Calculated properties

Compound  Space group  System  Functional  Result  expt.
Fe2 In1 N1  P63/mmc  -  LDA  electronic DOS in a window of about ±0.2 eV centered on the Fermi energy 0.649 states/eV per atom; electron spin polarization in an energy window around EF -17.58 %; largest local spin magnetic moment μ_spin 0.785 Bohr magnetons  -
Au1 Ti3  Pm-3m  fixed Ti3Cu cell  r2SCAN+rVV10  electronic DOS in a window of about ±0.2 eV centered on the Fermi energy 1.347 states/eV per atom; ⟨vF⟩ 2.174 10⁵ m/s  -
Mo1 Ni8 V1  P4/m  uniaxial strain ε = -0.8% along [100]  AM05  electronic DOS in a window of about ±0.2 eV centered on the Fermi energy 1.190 states/eV per atom  -
As2 Pd1 U1  P4/nmm  -  SCAN+rVV10  electronic DOS in a window of about ±0.2 eV centered on the Fermi energy 1.763 states/eV per atom; electron spin polarization in an energy window around EF 88.80 %; largest local spin magnetic moment μ_spin 1.709 Bohr magnetons  ordered moment = 1.69 μB (for U, 8.7 K, neutron diffraction)